DFT results

Calculations on CeCo2Ge2 (I4/mmm, #139) with DFT (PBEsol) yield a ρ of 8.463 g cm⁻³, an average nearest-neighbor distance of 2.480 Å, an a-axis length of 3.999 Å, a lattice constant c of 9.893 Å and a mean distance d_avg of the 4 nearest atoms from the Co site of 2.322 Å. In experiments on CeCo2Ge2 (I4/mmm), a = 4.09, c = 10.23 Å (ThCr2Si2-type tetragonal, 300 K, powder x-ray diffraction).
With rev-vdW-DF2, we obtain for NbSn2S3Se3 (P3m1, #156) a ρ of 5.264 g cm⁻³, an average nearest-neighbor distance of 2.612 Å, an a-axis length of 3.657 Å, a lattice constant c of 18.07 Å and a mean distance d_avg of the 6 nearest atoms from the Nb site of 2.591 Å.
With DFT (PBE), we obtain for Nb2TiVO8 (Pmmm, #47) a ρ of 5.074 g cm⁻³, an average nearest-neighbor distance of 2.001 Å, an a-axis length of 3.000 Å, a b of 6.649 Å, a lattice constant c of 6.768 Å and a mean distance d_avg of the 6 nearest atoms from the Nb site of 2.024 Å.
Calculations on ferroelectric LiTaO3 (R3c, #161) with DFT (PBE) yield a ρ of 7.226 g cm⁻³, an average nearest-neighbor distance of 1.956 Å, an a-axis length of 5.193 Å, a lattice constant c of 13.93 Å and a closest interatomic contact involving tantalum of 1.929 Å. When LiTaO3 (R3c) is measured, the density is 7.45 g/cm³ (3m, single crystal) and a = 5.152, c = 13.778 Å (stoichiometric composition).
With DFT (PBEsol), we obtain for Hf2CoCu (P4/mmm, #123) a ρ of 12.75 g cm⁻³, an average nearest-neighbor distance of 2.727 Å, an a-axis length of 4.465 Å, a lattice constant c of 3.131 Å and a mean distance d_avg of the 8 nearest atoms from the Hf site of 2.727 Å.
Calculations on CuS2 (Pa-3) (started as Pa-3) with PBE+D3(BJ) yield a ρ of 4.511 g cm⁻³, an average nearest-neighbor distance of 2.158 Å, an a-axis length of 5.728 Å and a closest interatomic contact involving copper of 2.425 Å. As measured, it has a density of 4.24 g/cm³ (pyrite type) and a = 5.79 Å (pyrite).
With DFT (PBEsol), we obtain for LiPdSn2 (Fm-3m, #225) a ρ of 7.822 g cm⁻³, an average nearest-neighbor distance of 2.892 Å, an a-axis length of 6.679 Å and a mean distance d_avg of the 8 nearest atoms from the Sn site of 2.892 Å.
Calculations on HfTiSe4 (Pc) with DFT (PBEsol) yield a ρ of 6.884 g cm⁻³, an average nearest-neighbor distance of 2.498 Å, an a-axis length of 6.403 Å, a b of 6.037 Å, a lattice constant c of 6.837 Å and a conventional unit cell angle β of 98.15 °.
With DFT (PBEsol), we obtain for Li2Pt (P6/mmm, #191) a ρ of 8.818 g cm⁻³, an average nearest-neighbor distance of 2.477 Å, an a-axis length of 4.143 Å, a lattice constant c of 2.647 Å and a mean distance d_avg of the 14 nearest atoms from the Pt site of 2.721 Å. As measured, Li2Pt (P6/mmm) has a = 4.186, c = 2.661 Å (diffraction).
With PBE+D3(BJ), we obtain for Ca3AsPO7 (I4mm) a ρ of 3.913 g cm⁻³, an average nearest-neighbor distance of 1.980 Å, an a-axis length of 3.861 Å, a lattice constant c of 19.25 Å and a mean distance d_avg of the 6 nearest atoms from the P site of 1.841 Å.
With DFT (PBEsol), we obtain for In4GaSb3N2 (Imm2, #44) a ρ of 6.408 g cm⁻³, an average nearest-neighbor distance of 2.298 Å, an a-axis length of 4.030 Å, a b of 20.29 Å, a lattice constant c of 5.847 Å and a mean distance d_avg of the 4 nearest atoms from the N site of 2.170 Å.
With DFT (PBE), we obtain for GeTi3O8 (Pmmm, #47) a ρ of 4.542 g cm⁻³, an average nearest-neighbor distance of 1.947 Å, an a-axis length of 2.946 Å, a b of 6.526 Å, a lattice constant c of 6.545 Å and a mean distance d_avg of the 6 nearest atoms from the Ti site of 1.970 Å.